HfSnS2Se2 in Pm
functional: PBE+D3(BJ)
lattice parameter a: 5.968 Å
b lattice parameter: 3.684 Å
unit-cell edge length c: 6.527 Å
calculated density: 6.010 g cm⁻³
average nearest-neighbor distance: 2.583 Å
cell angle beta (conventional cell): 91.15 °

Pt3Al in P4/mbm
functional: DFT-PBEsol
lattice parameter a: 5.445 Å
unit-cell edge length c: 7.853 Å
experimental value: a = 5.465, c = 7.804 Å (GaPt3 type, powder XRD with LaB6 standard)